Computed values

When Hf$_4$InGaN$_2$ [P-6m2] is calculated with DFT (PBEsol), the bulk modulus K is 164 GPa.
We ran DFT (r2SCAN) on Rb2PdF3Br [Amm2] and found that its V/N is 22.6 Å³ per atom.
When TaW$_2$VP$_4$ [P-6m2] is calculated with hybrid DFT (HSE06), the calculated bandgap is 0.00 eV.
When Ti$_6$Zn$_4$AlCd [C2/m] is calculated with DFT (r2SCAN) (remark: doubtful), the polycrystalline shear wave velocity is 3.284 km/s and the elastic-constant Debye temperature T$_D$ is 430.8 K.
When NaGaO$_2$ [R-3m] (+3% isotropic strain within the (0001) plane) is calculated with hybrid DFT (HSE06) (remark: without LO-TO splitting), the highest Γ-point phonon frequency is 556 1/cm.
We ran PBEsol+D3 on Ba$_2$MgF$_6$ [I4/mmm] (+1.5% isotropic strain within the (001) plane) and found that its strain energy is 2.414 meV per atom and its average in-plane stress (σ$_{xx}$ + σ$_{yy}$)/2 (tensile > 0) is 1.679 GPa.
Experiment gives unstrained V2O5 (Pmmn) a volume of 12.65 Å³/atom (diffraction). When alpha-V2O5 [Pmmn] (-1% biaxial strain in the (001) plane) is calculated with MACE-MPA-0 (machine-learned potential), the V/N is 14.2 Å³ per atom.
We ran TM on YScTe [P4/nmm] and found that its V/N is 24.5 Å³ per atom.
When Mn2FeSi [F-43m] is calculated with OFR2 (remark: not the ground state; doubtful), the density of states within about 0.2 eV of the Fermi energy is 0.342 states/eV per atom, the average electron speed at the Fermi level is 1.671 10⁵ m/s, the spin polarisation near the Fermi level is 68.22 % and the maximum site-projected spin moment is 2.280 μB.
When LaCo$_2$Al [R-3m] is calculated with DFT (PBEsol) (remark: doubtful: it relaxed to a cell whose proportions differ from the given one's by over 8%), the longitudinal wave velocity of the polycrystalline aggregate is 4.680 km/s, the polycrystalline shear wave velocity is 2.448 km/s and the elastic-constant Debye temperature T$_D$ is 310.7 K.
When GaAl3As3Bi [R3m] is calculated with DD-PBE0, the calculated lowest direct band-gap energy E$_{dir}$ is 0.695 eV.
We ran hybrid DFT (HSE06) on Sr$_3$Cu$_2$Mg$_2$P$_4$ [P-3m1] and found that its bulk modulus K is 63 GPa.
When Li5Pt [P-62m] is calculated with DFT (LDA), the V/N is 14.3 Å³ per atom.
In experiments on NiSi (Pnma), the volume is 12.15 Å³/atom (diffraction). When ε-FeSi-type NiSi is calculated with hybrid DFT (HSE06), the V/N is 11.1 Å³ per atom.
We ran PET-OMAD-S (machine-learned potential) on AuAg [Pmmn] and found that its bulk modulus K is 139 GPa.
We ran optB88-vdW on ordered Mg$_{0.5}$Hg$_{0.5}$O [R-3m] (under 16 GPa pressure) and found that its calculated lowest direct band-gap energy E$_{dir}$ is 2.219 eV.
When Si$_3$Ge$_2$Sn [I-4m2] (ε_[001] = -1.2%, uniaxial) is calculated with r2SCAN+rVV10, the V/N is 22.8 Å³ per atom.
We ran rev-vdW-DF2 on Pb$_4$SnS$_3$Se$_2$ [Imm2] (-2% isotropic strain within the (100) plane) and found that its strain energy is 7.030 meV per atom and its average in-plane stress (σ$_{xx}$ + σ$_{yy}$)/2 (tensile > 0) is -2.052 GPa.
When Ba$_2$BiInS$_5$ [Cmc2$_1$] is calculated with DFT (PBEsol), the ΔE$_f$ is -1.32 eV per atom.
When CaPdO$_3$ [P6$_3$22] is calculated with B3PW91, the calculated lowest direct band-gap energy E$_{dir}$ is 3.906 eV.
We ran DFT (PBEsol) on CdHgZn$_2$S$_4$ [I-42m] and found that its elastic-constant Debye temperature T$_D$ is 250.8 K.
When SrMg$_2$As$_2$ [P-3m1] is calculated with SOGGA, the ΔE$_f$ is -0.90 eV per atom.
When Sn$_4$ZnPbS$_2$Te$_4$ [Cm] is calculated with DFT (PBEsol), the electron band mass is 0.39 mₑ.
We ran hybrid DFT (HSE06) on Cs4RbCuO2Te [P4/mmm] (+2.25% shear strain between [110] and [001]) and found that its lowest ω$_{opt}$(Γ) (< 0 if imaginary) is 29.80 1/cm.